{"formula": "SnSi6C7", "sg": "R3m", "case": "uniaxially strained by -0.75% along [0001]", "xc": "PBEsol", "mean lateral strain ε_lat [%]": 0.087}
{"formula": "NaSmS2", "sg": "P4/mmm", "case": "(001) biaxial strain, ε = -1.6%", "xc": "PBE", "εzz (z normal to the (001) plane) [%]": 0.384}
{"formula": "InAl2BP4", "sg": "P3m1", "xc": "r²SCAN", "formation enthalpy [eV per atom]": -0.30}
{"formula": "HgZnS2", "sg": "P3m1", "xc": "LDA", "formation enthalpy [eV per atom]": -0.53}
{"formula": "CdHgSTe", "sg": "P3m1", "case": "+1% uniaxial deformation along [0001], cell otherwise fixed", "xc": "PBE+D3(BJ)", "strain energy [meV atom⁻¹]": 0.741, "uniaxial normal stress (compression negative) [GPa]": 0.785}
{"formula": "Li6O2ClI", "sg": "P4/mmm", "xc": "PBE", "mean atomic volume [Å3/atom]": 13.1}
{"formula": "SnSi5C6", "sg": "P3m1", "xc": "PET-MAD-S 1.6 (machine-learned potential)", "formation enthalpy [eV per atom]": -0.06}
{"formula": "SiO2", "sg": "P6222", "case": "+1% biaxial strain in the (0001) plane", "xc": "PBEsol", "strain energy [meV atom⁻¹]": 1.179, "avg. in-plane stress (+ = tension) [GPa]": 1.407}
{"formula": "SiSn", "sg": "P3m1", "case": "(0001) biaxial strain, ε = -1.5%", "xc": "SevenNet-l3i5 (machine-learned potential)", "strain energy [meV atom⁻¹]": 3.772, "avg. in-plane stress (+ = tension) [GPa]": -1.475}
{"formula": "K2MnPI", "sg": "Ima2", "case": "in the ferromagnetic phase", "xc": "r²SCAN", "highest spin magnetic moment among all atomic sites [μB]": 4.130}
{"formula": "PbWSe4", "sg": "P2/m", "case": "in the unit cell of SnWSe4", "xc": "rev-vdW-DF2", "calculated Eg [eV]": 0.00}
{"formula": "rutile zinc fluoride", "xc": "PET-OMat-S (machine-learned potential)", "mean atomic volume [Å3/atom]": 12.2, "experimental value": "volume = 11.55 Å³/atom (diffraction)"}
{"formula": "cubic CsSnCl3", "sg": "Pm-3m", "xc": "vdW-DF-cx", "mean atomic volume [Å3/atom]": 34.8, "experimental value": "volume = 33.35 Å³/atom (diffraction)"}
{"formula": "lonsdaleite (carbon)", "xc": "PBEsol", "calculated density [g cm⁻³]": 3.543, "nearest-neighbor distance averaged over all atoms [Å]": 1.535, "lattice parameter along the a axis [Å]": 2.500, "c lattice constant [Å]": 4.162, "avg. NN distance at the C site (4 neighbors) [Å]": 1.541, "experimental value": "a = 2.518, c = 4.183 Å (polycrystal, XRD Rietveld refinement); C (lonsdaleite, P63/mmc): density = 3.51 g/cm³"}
{"formula": "TaS2 (tantalum disulfide)", "case": "atomically thin sheet", "xc": "PBEsol", "remark": "doubtful", "density of states within about 0.2 eV of the Fermi energy [states/eV per atom]": 0.491}
{"formula": "TaZrC2", "sg": "P4/nmm", "xc": "SevenNet-l3i5 (machine-learned potential)", "mean atomic volume [Å3/atom]": 12.2}